| Crystal | Symmetry | System | Functional | Remark | Result | observed |
|---|---|---|---|---|---|---|
| BiSbTe3 | - | sheet | PBEsol | - | ionization energy 5.16 eV | - |
| GeBiSbTe4 | I-4m2 | - | PBEsol | - | volume 31.8 A^3/atom | - |
| GeSi2 | C2/m | -3% [100] uniaxial strain | SevenNet-l3i5 (machine-learned potential) | - | strain-induced change in total energy 6.425 meV atom⁻¹; uniaxial tensile stress (negative in compression) -3.141 GPa | - |
| MgCdZnO3 | P3m1 | - | PBEsol | - | ΔH_f -1.73 eV/atom | - |
| CoIr3Ni2Si3 | P3m1 | - | r2SCAN | - | total magnetic moment per atom 0.25 Bohr magnetons per atom | - |
| CsH2PO4 | P21/m | -1.5% uniaxial strain along [001] | PBEsol | - | wavenumber of the lowest-lying optical phonon at the Brillouin zone centre (negative if imaginary) -417.5 cm^-1; average electronic part of the relative permittivity 2.461; polarization-averaged long-wavelength refractive index 1.569 | unstrained CsH2PO4 (P21/m): refractive index 1.508 (at 589 nm, least principal value, optical microscopy) |
| BiTiO3 | Pm-3m | - | MACE-MPA-0 (machine-learned potential) | without LO-TO splitting | highest Γ-point phonon frequency 482 cm^-1 | - |
| HfZrS2Se2 | Pm | +0.8% [010] uniaxial strain | GW (G₀W₀@PBE) | - | computed energy gap 1.08 eV | - |
| NbMoS4 | - | 2D form | SCAN | - | electron affinity χ 5.96 eV | - |
| beta-Sn3N4 | P63/m | - | PBE | - | computed energy gap 0.20 eV | Sn3N4 (γ, spinel, Fd-3m): band gap 1.6 eV (direct, approximate) |
| MoSeTe | - | 2D form | r2SCAN | - | average in-plane Young's modulus of the sheet 90.98 N/m | - |
| Nb2AgCu3 | P3m1 | - | SevenNet-0 (machine-learned potential) | without LO-TO splitting | highest Γ-point phonon frequency 222 cm^-1 | - |
| Rb4PtPdF12 | R-3m | - | PET-MAD-S 1.6 (machine-learned potential) | - | bulk modulus 21 GPa | - |
| NaFeAs (sodium iron arsenide) | P4/nmm | - | r2SCAN | - | computed energy gap 0.00 eV | - |
| GeSi3 | R3m | +1.5% biaxial strain parallel to (0001) | Tersoff (force field) | - | strain-induced change in total energy 5.878 meV atom⁻¹; average in-plane stress (tensile positive) 2.982 GPa | - |
| fcc nickel | - | NM calculation | PBEsol | - | volume 10.3 A^3/atom | Ni (Fm-3m): volume 10.94 Å³/atom (diffraction) |
| TaNbP2O10 | Pm | - | PBEsol | - | ΔH_f -2.15 eV/atom | - |
| fluorite-type SiO2 | Fm-3m | - | HSE06@PBE | - | computed minimum direct band gap 3.645 eV | SiO2 (P42/mnm): optical gap 8.75 eV (single crystal, 290 K, optical absorption threshold) |
| ReSSe | R3m | - | r2SCAN | - | DOS near E_F (about ±0.2 eV) 0.670 states/eV per atom; average electron speed at the Fermi level 3.634 10⁵ m/s | - |
| D019 Ti3Ga | - | -0.75% biaxial strain parallel to (0001) | r²SCANh | - | computed energy gap 0.00 eV | - |
| Y3ScRh4 | Im-3m | - | PET-OMat-S (machine-learned potential) | - | volume 19.4 A^3/atom | - |
| InGaS3 | C2/m | -0.5% biaxial strain parallel to (001) | r2SCAN | - | volume 21.7 A^3/atom | - |
| PdAg3Au2Sn2 | Pm | +0.5% biaxial strain parallel to (010) | PET-OMat-S (machine-learned potential) | - | strain-induced change in total energy 0.300 meV atom⁻¹; average in-plane stress (tensile positive) 0.505 GPa | - |
| grattarolaite (Fe3PO7) | R3m | - | PBE+U | - | volume 12.0 A^3/atom | volume 11.54 Å³/atom (diffraction) |
| MoAl2 | I4/mmm | - | r²SCAN+rVV10 | - | DOS near E_F (about ±0.2 eV) 0.857 states/eV per atom; average electron speed at the Fermi level 3.264 10⁵ m/s | - |
| Nb4InC3 | P63/mmc | - | PBEsol | - | volume 13.2 A^3/atom | - |
| In2GaAs3 | P3m1 | (0001)-plane biaxial strain: +4.5%, cell clamped out of plane | PBEsol | without LO-TO splitting | highest Γ-point phonon frequency 230 cm^-1 | - |
| RuWCN | Pmm2 | - | PBE | - | DOS near E_F (about ±0.2 eV) 0.688 states/eV per atom; average electron speed at the Fermi level 3.323 10⁵ m/s; spin polarisation near the Fermi level -0.69 %; max. atomic spin moment m_s 0.327 μB | - |
| Ca2GaSn | Amm2 | - | PBE+D3(BJ) | - | DOS near E_F (about ±0.2 eV) 0.319 states/eV per atom; average electron speed at the Fermi level 4.401 10⁵ m/s | - |
| TiSi3C4 | P3m1 | - | PET-OMAD-S (machine-learned potential) | - | volume 11.0 A^3/atom | - |
| MoSSe | P-6m2 | - | GW (G₀W₀@PBE) | doubtful | computed minimum direct band gap 1.285 eV | - |
| Al4Te2SeS | P3m1 | - | PBE+D3(BJ) | - | bulk modulus 29 GPa | - |